Simulation summary

When trigonal KAlTe<sub>2</sub> (No. 156) is calculated with BLYP, the V/N is 43.1 Å³/atom. We ran HSE06 on monoclinic MgZnW<sub>2</sub>O<sub>8</sub> (No. 3) (biaxially strained by +2% in the (001) plane) and found that its computed band gap E<sub>g</sub> is 4.31 eV. We ran PBE+D3(BJ) on monoclinic AgGaSSe (No. 8) (fixed InGaSSe cell) and found that its mean nearest-neighbor separation is 2.419 Å and its Ag-site bond length averaged over the 4 nearest neighbours is 2.673 Å. We ran r²SCAN on trigonal zinc(II) sulfide (ZnS) (No. 156) and found that its V/N is 19.6 Å³/atom. Experiment gives ZnS (10-layer polytype, P63mc) a volume of 19.76 Å³/atom (diffraction). We ran TPSS on TiNbMoN3 (Imm2) and found that its V/N is 10.3 Å³/atom. When an atomically thin sheet of BiSbTe<sub>3</sub> (biaxial strain ε<sub>∥</sub> = -3%) is calculated with PBE+D3(BJ), the strain energy is 14.42 meV per atom and the mean normal membrane stress (tension positive) is -2.531 N/m. When hexagonal close-packed lanthanum metal (starting from hexagonal close packing) is calculated with GGA-PBEsol, the C<sub>13</sub> is 19.20 GPa, the C<sub>33</sub> is 51.37 GPa, the C<sub>44</sub> is 8.86 GPa, the Poisson's ratio from the Hill-averaged bulk and shear moduli is 0.292, the longitudinal wave velocity of the polycrystalline aggregate is 2.575 km/s and the v<sub>t</sub> (polycrystal) is 1.395 km/s. When La (dhcp, P63/mmc) is measured, the Poisson's ratio is 0.28 (300 K). When La (α, P63/mmc) is measured, the longitudinal speed of sound is 2770 m/s and the transverse speed of sound is 1.54 km/s. When trigonal YLuO<sub>3</sub> (No. 164) (biaxially strained by -0.5% in the (0001) plane) is calculated with GGA-PBEsol, the strain energy is 0.689 meV per atom and the mean in-plane normal stress in the tension-positive convention is -1.585 GPa. When hexagonal CaZnO<sub>2</sub> (No. 187) is calculated with HSE06@PBE, the computed E<sub>g</sub> (direct) is 2.704 eV. When fluorite-type PtGa<sub>2</sub> is calculated with GGA-PBE (remark: doubtful), the density ρ is 10.23 g cm⁻³. When trigonal AuAgSn<sub>2</sub> (No. 156) is calculated with SevenNet-l3i5 (machine-learned potential) (remark: without LO-TO splitting), the maximum zone-center phonon frequency (no LO-TO splitting) is 133 cm-1. When tetragonal TiAgAl<sub>2</sub> (No. 123) (external pressure of 6 GPa) is calculated with EAM (force field) (remark: doubtful: it relaxed to a cell whose proportions differ from the given one's by over 8%), the lowest optical-branch frequency at the BZ center (negative for an imaginary mode) is 137.0 cm-1. We ran GGA-PBE on zinc-blende indium(III) antimonide (biaxially strained by +3% in the (001) plane) (remark: doubtful: differences from other cells or methods may come from unequal k-meshes, smearings or other settings) and found that its lowest optical-branch frequency at the BZ center (negative for an imaginary mode) is 158.2 cm-1. We ran GGA-PBE on rhombohedral TaNb<sub>2</sub>HfC<sub>3</sub> (No. 160) and found that its formation energy per atom is -0.65 eV per atom. When wurtzite SiGe (No. 186) (biaxially strained by -0.8% in the (0001) plane) is calculated with GFN1-xTB (tight binding) (remark: without LO-TO splitting), the maximum zone-center phonon frequency (no LO-TO splitting) is 342 cm-1. Experiment gives Si0.5Ge0.5 (diamond-type random alloy, Fd-3m) a highest zone-centre phonon of 490 cm⁻¹ (film, 300 K, Raman scattering). When orthorhombic HgGeSe<sub>2</sub> (No. 31) (biaxially strained by +2.4% in the (001) plane) is calculated with GGA-PBEsol, the harmonic mean of the directional hole effective masses is 0.910 m_e and the mean in-plane normal stress in the tension-positive convention is 1.322 GPa.